GeInSbSe (space group P3m1), at the lattice parameters of GeGaSbSe / HSE06+D3(BJ) / theoretical smallest direct gap 0.659 eV
Cd2Zn2S3Te (space group R3m), -3% biaxial (0001) strain at constant perpendicular cell length / SG4 / energy relative to the unstrained cell 19.43 meV/atom / mean in-plane stress, positive in tension -4.375 GPa
PdZnSb2 (space group P-3m1) / r2SCAN meta-GGA / resistivity times mean free path, ρλ (in the basal plane) 13.15 10⁻¹⁶ Ω m² / resistivity times mean free path, ρλ (along c) 16.43 10⁻¹⁶ Ω m²
Y2CoGa3 (space group Cm) / r2SCAN meta-GGA / formation energy -0.58 eV per atom
zinc molybdate (space group P2/c), -3% (100) biaxial strain / r2SCAN meta-GGA / theoretical smallest direct gap 2.640 eV [lab value: unstrained ZnMoO4 (P2/c): band gap 3.17 eV (powder, diffuse reflectance)]
Mn8SeTe7 (space group P3m1) / r2SCAN meta-GGA (remark: not the ground state) / volume 31.6 Å³ per atom
VTaCN (space group P31m) / DFT (PBEsol) / density of states within about 0.4 eV of the Fermi level 0.448 states/eV per atom / shear modulus (Hill average) 135.9 GPa / Young's modulus (Hill average) 352.2 GPa / elastic constant C11 449.6 GPa / elastic constant C12 230.0 GPa / elastic constant C13 154.0 GPa
CaAu2GaGe (space group I4mm) / HSE06 hybrid DFT / formation energy -0.49 eV per atom